Simulation summary

Calculations on the (111) surface of ScZnAl2 (P4/mmm) with r²SCAN yield a WF of 4.07 eV.
With r2SCAN+rVV10, we obtain for InSb3Se6 (P21/m) an electron density-of-states effective mass of 0.44 m₀, a hole density-of-states effective mass of 0.69 m₀, a minimum interband spacing to the next-higher band over near-edge electron states of 0.14 eV, a minimum directional electron effective mass of 0.16 m₀, an electron effective mass in the heaviest direction of 3.80 m₀ and a splitting between the spin-up and spin-down conduction band minima of 0.00 eV.
Calculations on zinc diselenide (P-421m) (temperature: 300) with r2SCAN+rVV10 yield a r2SCAN BTE lattice thermal conductivity along c at room temperature of 1.53 W/(m K).
Calculations on rock-salt magnesium sulphide (gap: G0W0, wavelength: 589, thickness: 500) with r2SCAN with independent particles and G0W0's gap, where absorption reaches 1 per μm (remark: by direct transitions alone, 0.91 eV above the indirect gap) yield an E(α = 1 μm⁻¹) of 5.67 eV.
With r²SCAN, we obtain for YAlSe3 (R3m) an ε_elec from r2SCAN of 6.05.
Calculations on GaMo4Se4S4 (F-43m) with r²SCAN (remark: the magnetic order is undecided) yield a net magnetic moment μ of 0.08 μB/atom.
With r²SCAN, we obtain for RaTeO4 (Pbcn) a calculated minimum direct energy gap of 2.87 eV.
Calculations on Ag2HgGeSe3S (P1) with r2SCANh yield a static dielectric constant κ of 13.6.
Calculations on zircon-type lutetium orthovanadate with HSE06+D3 yield an average volume per atom of 12.5 A^3/atom. In experiments on it, the volume is 12.80 Å³/atom (298 K, diffraction).
Calculations on ZnAl5O8 (F-43m) (wavelength: 633, thickness: 10) with PBEsol, for the best-conducting or the mean polarisation yield an energy ħω_pl of the lowest plasma resonance (highest-conductivity or mean polarisation) of 1.57 eV.
With r²SCAN, we obtain for Nb3Te (Pm-3n) an average volume per atom of 18.3 A^3/atom.
With r²SCAN, we obtain for Sc5Sn4 (Cmce) a G of 34 GPa and a modulus of elasticity of 87 GPa.